First-principles data

r²SCAN gives GaAl₃N₂P₂ in #156 (+3% (0001) biaxial strain) (remark: without LO-TO splitting) a highest phonon wavenumber at q = 0 (without LO–TO splitting) of 706 cm⁻¹.

r²SCAN gives Tl2BaSn2Te4 in C2/m (+3% uniaxial strain along [010], other dimensions held) (remark: without LO-TO splitting) a highest phonon wavenumber at q = 0 (without LO–TO splitting) of 148 cm⁻¹.

GGA-PBEsol gives ZrMoSn₂S₈ in #12 (remark: without LO-TO splitting) a highest phonon wavenumber at q = 0 (without LO–TO splitting) of 336 cm⁻¹.

N12 gives antiperovskite Sr₃SnO (+1.2% (001) biaxial strain) (remark: without LO-TO splitting) a highest phonon wavenumber at q = 0 (without LO–TO splitting) of 264 cm⁻¹.

r²SCAN gives In₂Al₂PAs₃ in #160 (remark: without LO-TO splitting) a highest phonon wavenumber at q = 0 (without LO–TO splitting) of 373 cm⁻¹.

r2SCAN+rVV10 gives AlAs in P4/nmm (remark: without LO-TO splitting) a highest phonon wavenumber at q = 0 (without LO–TO splitting) of 394 cm⁻¹. In the lab, AlAs (zinc blende, F-43m) shows a highest zone-centre phonon of 363 cm⁻¹ (Raman).

HSE gives LaAlSeS in Pm (+1.6% biaxial strain in the (001) plane) (remark: without LO-TO splitting) a highest phonon wavenumber at q = 0 (without LO–TO splitting) of 328 cm⁻¹.

GGA-PBEsol predicts that RbLiSeO₄ in #216 (remark: without LO-TO splitting) has a highest phonon wavenumber at q = 0 (without LO–TO splitting) of 897 cm⁻¹.

PET-OMAD-S (machine-learned potential) predicts that Ru₂CuAl₃ in #65 (keeping the Ru₂AuAl₃ lattice) (remark: without LO-TO splitting) has a highest phonon wavenumber at q = 0 (without LO–TO splitting) of 355 cm⁻¹.

GGA-PBEsol gives CsNa₂ScCl₆ in #146 (remark: without LO-TO splitting) a highest phonon wavenumber at q = 0 (without LO–TO splitting) of 298 cm⁻¹.

GGA-PBEsol gives TaGe in P-6m2 (remark: without LO-TO splitting) a highest phonon wavenumber at q = 0 (without LO–TO splitting) of 281 cm⁻¹.

GGA-PBEsol predicts that Pd₄PtAg₄ in #139 (-1% [001] uniaxial strain) (remark: without LO-TO splitting) has a highest phonon wavenumber at q = 0 (without LO–TO splitting) of 186 cm⁻¹.

r²SCAN gives Cs₂MoOBr₅ in #107 (-1.5% (001) biaxial strain) (remark: without LO-TO splitting) a highest phonon wavenumber at q = 0 (without LO–TO splitting) of 976 cm⁻¹.

MACE-MPA-0 (machine-learned potential) gives ScInS2 in R-3m (remark: without LO-TO splitting) a highest phonon wavenumber at q = 0 (without LO–TO splitting) of 330 cm⁻¹.

r²SCAN gives ordered Hf₀.₂Zr₀.₈ in #71 (remark: doubtful: the cells may differ in a second way, such as a distortion that only some of them made, so their differences needn't come from the stated change; without LO-TO splitting) a highest phonon wavenumber at q = 0 (without LO–TO splitting) of 167 cm⁻¹.

PET-OMAD-S (machine-learned potential) gives ordered Mg₀.₇₅Hg₀.₂₅Se in #166 (remark: without LO-TO splitting) a highest phonon wavenumber at q = 0 (without LO–TO splitting) of 303 cm⁻¹.

PET-OMat-S (machine-learned potential) predicts that Sc₃NiCu₂ in #123 (remark: without LO-TO splitting) has a highest phonon wavenumber at q = 0 (without LO–TO splitting) of 238 cm⁻¹.

r²SCAN gives Pb₃GeSe₄ in #123 (remark: without LO-TO splitting) a highest phonon wavenumber at q = 0 (without LO–TO splitting) of 163 cm⁻¹.

r²SCAN predicts that GaAl₅P₅As in #8 (under an applied pressure of 2 GPa) (remark: without LO-TO splitting) has a highest phonon wavenumber at q = 0 (without LO–TO splitting) of 460 cm⁻¹.

HSE predicts that LaRu₂B₂ in #70 (remark: without LO-TO splitting) has a highest phonon wavenumber at q = 0 (without LO–TO splitting) of 746 cm⁻¹.

r²SCAN gives Be₃MgSeTe₃ in #160 (-2.4% [0001] uniaxial strain) (remark: without LO-TO splitting) a highest phonon wavenumber at q = 0 (without LO–TO splitting) of 549 cm⁻¹.

MACE-MPA-0 (machine-learned potential) predicts that ordered Zr₂Ge₀.₅Si₀.₅ in #97 (-4.5% (100) biaxial strain, out-of-plane dimension fixed) (remark: without LO-TO splitting) has a highest phonon wavenumber at q = 0 (without LO–TO splitting) of 300 cm⁻¹.

PET-OMAD-S (machine-learned potential) gives CuGePS in R3m (remark: without LO-TO splitting) a highest phonon wavenumber at q = 0 (without LO–TO splitting) of 398 cm⁻¹.

HSE gives BaSrCrTaO₆ in #216 (remark: not the ground state; without LO-TO splitting) a highest phonon wavenumber at q = 0 (without LO–TO splitting) of 848 cm⁻¹.